Simulation summary

With LDA, we obtain for Au$_4$In$_2$SnBi$_3$Sb$_2$ (space group I$\bar{4}$2m) a calculated energy band gap of 0.00 eV.
Calculations on silicon monosulfide (space group Cmc2$_1$) (ε$_{biax}$ = +2% in the (010) plane) with LDA (remark: doubtful: the cell's symmetry or starting geometry may have kept it from a lower structure) yield a calculated energy band gap of 0.00 eV.
With HSE06, we obtain for Hf$_3$VC$_4$ (space group I4/mmm) a calculated energy band gap of 0.00 eV.
With LAK, we obtain for CaLaBiTe (space group R3m) a calculated energy band gap of 0.56 eV.
Calculations on rock-salt NaBr (space group Fm-3m) with GW (G0W0@PBE) yield a calculated energy band gap of 6.83 eV. Experiment gives it a band gap of 7.1 eV.
With HSE06, we obtain for ordered AlP$_{0.8}$Sb$_{0.2}$ (space group I$\bar{4}$) a calculated energy band gap of 2.06 eV.
Calculations on trigonal silver fulminate (AgNCO) (at a pressure of 12 GPa) with HLE16 yield a calculated energy band gap of 3.99 eV.
Calculations on Mg2Ga (space group P4/nmm) with HSE06 yield a calculated energy band gap of 0.00 eV.